First-principles data

rev-vdW-DF2 predicts that RbScO₂ in #194 (external pressure of 6 GPa) has a volume of 13.9 Å³ per atom. When RbScO2 (P63/mmc) at ambient pressure is measured, the volume is 14.63 Å³/atom (diffraction).

HISS+SOC predicts that LiLuNiSn in F-43m has a volume of 16.5 Å³ per atom.

PBEsol predicts that BeZn₃SeTe₃ in #38 has a volume of 25.0 Å³ per atom.

r2SCAN+D4 predicts that Fr₂LuInI₆ in #225 has a volume of 48.8 Å³ per atom.

MACE-MPA-0 (machine-learned potential) predicts that KHO in #36 has a volume of 14.6 Å³ per atom. As measured, KHO (P21/c) has a volume of 14.04 Å³/atom (diffraction).

PBEsol predicts that VSe₂ in #61 has a volume of 18.0 Å³ per atom.

SevenNet-l3i5 (machine-learned potential) predicts that Rh₃PdGa₂ in #10 has a volume of 14.3 Å³ per atom.

rMS-RPBEl predicts that NbGaF₆ in #149 has a volume of 21.1 Å³ per atom.

PET-OMat-S+D3(BJ) (machine-learned potential) predicts that BI₃ in #176 (external pressure of 8 GPa) has a volume of 26.5 Å³ per atom. Experimentally, BI3 (P63/m) at ambient pressure has a volume of 38.96 Å³/atom (diffraction).

PET-OMAD-S+D3(BJ) (machine-learned potential) predicts that MgHg₂Zn₃Te₆ in #156 (uniaxial strain ε = -1.2% along [0001]) has a volume of 29.7 Å³ per atom.

r2SCAN predicts that Sr₂AlNbO₆ in #87 (uniaxial strain ε = +1.2% along [110]) (remark: doubtful) has a volume of 11.9 Å³ per atom.

rMS-RPBEl gives Ag2CdSiSe4 in I-42m (-1% uniaxial strain along [001]) a volume of 26.2 Å³ per atom.